First-principles data

[r2SCAN meta-GGA] S1 Se2 Te1 W2 (space group No. 156) (remark: doubtful: it includes the strain energy of another functional's geometry): E_form = -0.5 eV atom⁻¹
[PET-MAD-S 1.6 (machine-learned potential)] Ru1 Si2 Zr1 (space group No. 26): E_form = -0.6 eV atom⁻¹
[MACE-MPA-0 (machine-learned potential)] hafnium tin carbide MAX phase: E_form = -0.8 eV atom⁻¹
[GGA-PBE] Fe3 Sb4 Y3 (space group No. 43): E_form = -0.5 eV atom⁻¹
[SCAN] WMoS2Se2 (space group P-6m2) (remark: doubtful: it includes the strain energy of another functional's geometry): E_form = -0.7 eV atom⁻¹
[GGA-PBE] Ba3Sr3Pb2S2 (space group P-4m2): E_form = -1.0 eV atom⁻¹
[SevenNet-l3i5 (machine-learned potential)] perovskite magnesium metagermanate: E_form = -2.0 eV atom⁻¹; vs measured: MgGeO3 (phase not stated): formation enthalpy = -1208.3 kJ/mol (298 K)
[r2SCAN meta-GGA] Al1 O6 Sc2 Y1 (space group No. 146): E_form = -3.7 eV atom⁻¹
[revTPSS] Au1 Cu1 In8 Mn2 (space group No. 89) (remark: doubtful: it includes the strain energy of another functional's geometry): E_form = 0.0 eV atom⁻¹
[r2SCAN+D3(BJ)] rock-salt lutetium monosulfide: E_form = -2.2 eV atom⁻¹; vs measured: formation enthalpy = -416.6 kJ/mol (powder, 298 K, Knudsen effusion mass spectrometry with Gibbs-Duhem integration)
[PW91] Hf1 S4 Sn1 (space group No. 7) (remark: doubtful: it includes the strain energy of another functional's geometry): E_form = -0.8 eV atom⁻¹
[optB88-vdW] CuAu-ordered GaInP2: E_form = -0.3 eV atom⁻¹
[SevenNet-l3i5 (machine-learned potential)] Ge2 Hf1 Si2 Ti1 (space group No. 5): E_form = -0.5 eV atom⁻¹
[PET-OMat-S (machine-learned potential)] Nb5Se4 (space group I4/m): E_form = -0.7 eV atom⁻¹
[GGA-PBE] Fe1 Si1 Ta1 (space group No. 62): E_form = -0.6 eV atom⁻¹
[GGA-PBE] Ge1 Te4 Zr1 (space group No. 36) (remark: doubtful: it includes the strain energy of another functional's geometry): E_form = -0.5 eV atom⁻¹